[r2SCAN] cubic SnNi₄Zr (F4̄3m): energy of formation = -0.36 eV per atom
[HSEsol] BeSnSb2 (I-42d): energy of formation = -0.04 eV per atom
[r2SCAN] NbB3 (C2/c): energy of formation = -0.52 eV per atom
[r2SCAN] Sr3Zr2O7 (Ccce): energy of formation = -3.47 eV per atom
[PBEsol] hexagonal CdNiLa (P6̄2m): energy of formation = -0.33 eV per atom
[r2SCAN] tetragonal Ca₂Na (P4/nmm): energy of formation = 0.03 eV per atom
[r2SCAN+rVV10] cubic ordered InAs₀.₈₇₅P₀.₁₂₅ (F4̄3m): energy of formation = -0.36 eV per atom
[r2SCAN] orthorhombic Si₂Se (Cmcm): energy of formation = -0.20 eV per atom
[r2SCAN] orthorhombic AlAu (Pnma): energy of formation = -0.40 eV per atom [measured: AlAu (phase not stated): formation enthalpy -18.5 kcal/mol (298 K)]
[r2SCAN] Ti6ZnSn (P-6m2): energy of formation = -0.21 eV per atom
[r2SCAN+rVV10] β-GaO₂H (Pmn2₁): energy of formation = -1.77 eV per atom [measured: GaO2H (Pnma): formation enthalpy -705.1 kJ/mol (powder, from solubility measurements and heat-capacity entropy)]
[r2SCAN] orthorhombic CuPS (Pbcn): energy of formation = -0.30 eV per atom
[r2SCAN+rVV10] monoclinic GaBiSe₃ (P2₁/m): energy of formation = -0.51 eV per atom
[r2SCAN+U] columbite-type V₂ZnO₆: energy of formation = -2.20 eV per atom
[r2SCANh] orthorhombic CdAsP (I2₁2₁2₁): energy of formation = -0.16 eV per atom
[r2SCAN] tetragonal Au₂Rb₃Br (P4/mmm): energy of formation = -0.85 eV per atom